First-principles data

| Compound | Symmetry | System | experiment | Functional | Remark | Result |
|---|---|---|---|---|---|---|
| Cd<sub>4</sub>SeS<sub>2</sub>Te | Pm | - | - | Stillinger-Weber (force field) | - | transverse sound velocity v<sub>t</sub> of the polycrystalline aggregate 2.407 km/s; Debye temperature derived from elastic moduli 263.3 K |
| Cs<sub>2</sub>PbSnICl<sub>5</sub> | Pmmm | - | - | HSEsol | - | calculated band gap 1.85 eV |
| GaAl<sub>5</sub>N<sub>3</sub>P<sub>3</sub> | Cm | S atom occupying a N lattice site (site 3 of 3), on 1 of 9 sublattice sites | - | DFT (PBEsol) | - | calculated largest energy gap near the Fermi level 0.285 eV; calculated energy separation between the highest filled and lowest empty states 0.000 eV |
| LaFeSi(100) surface | P4/nmm | slab thickness = 10.1 Å | LaFeSi (P4/nmm): work function 3.2 eV (powder) | r2SCAN meta-GGA | doubtful | work function 3.12 eV |